SCAN run on Ga3PAs2 (Cm) finished: theoretical VBM–CBM gap = 1.20 eV
PBEsol run on trigonal InBNSb (P3m1, trigonal), biaxial ε∥ = -0.75%, (11-20) plane finished: theoretical VBM–CBM gap = 0.00 eV
LAK run on tetragonal Ge₂SiC (P-4m2, tetragonal), ε_biax = +2% in the (100) plane, all other strains zero finished: theoretical VBM–CBM gap = 0.00 eV
PBE run on MgZn5O6 (P3m1), +1% biaxial strain in the (0001) plane finished: theoretical VBM–CBM gap = 0.97 eV
LDA run on D022 TaAl₃, ε_[001] = -2%, uniaxial finished: theoretical VBM–CBM gap = 0.00 eV; vs experimental value: unstrained TaAl3 (I4/mmm): band gap = 0 eV (metallic, no gap)
PBE run on cubic SrHF (F-43m, cubic), biaxial ε∥ = +0.75%, (001) plane finished: theoretical VBM–CBM gap = 4.54 eV
PBE run on rhombohedral Mg₇SeTe₆ (R-3m, rhombohedral) finished: theoretical VBM–CBM gap = 0.43 eV
HSE03 run on CdI2-type HfSe₂ finished: theoretical VBM–CBM gap = 0.71 eV; vs experimental value: band gap = 1.1 eV
GFN1-xTB (tight binding) run on orthorhombic ordered W₀.₂₅Mo₀.₇₅S₂ (Pmm2, orthorhombic) (remark: doubtful: it relaxed to a cell whose proportions differ from the given one's by over 8%) finished: theoretical VBM–CBM gap = 1.03 eV
HSE06@PBE run on monoclinic ordered GeS₀.₅Te₀.₅ (Cm, monoclinic) finished: theoretical VBM–CBM gap = 0.80 eV
HSE06@PBE run on SiPCl (P1), -0.8% uniaxial strain along [001] finished: theoretical VBM–CBM gap = 1.34 eV
PBE+D3 run on tetragonal AgAlTe₂ (I-42d, tetragonal) finished: theoretical VBM–CBM gap = 1.30 eV; vs experimental value: band gap = 2.27 eV (chalcopyrite, 300 K)
HSE06 run on CdZnS2 (P3m1), on the lattice of CdZnSe2 finished: theoretical VBM–CBM gap = 2.17 eV
PBE run on monoclinic Au₂PbS₃ (Cc, monoclinic), in the unit cell of Au₂SnS₃ finished: theoretical VBM–CBM gap = 0.41 eV
PBEsol run on monoclinic ordered Zr₀.₅Ti₀.₅O₂ (P2/c, monoclinic), biaxial ε∥ = +1%, (010) plane finished: theoretical VBM–CBM gap = 2.79 eV; vs experimental value: unstrained Zr0.5Ti0.5O2 (alloy, Pbcn): band gap = 3.65 eV (diffuse reflectance at room temperature)
PBEsol run on monoclinic ordered Si₁.₅Ge₀.₅C (Cc, monoclinic), biaxial ε∥ = -1.2%, (001) plane finished: theoretical VBM–CBM gap = 0.00 eV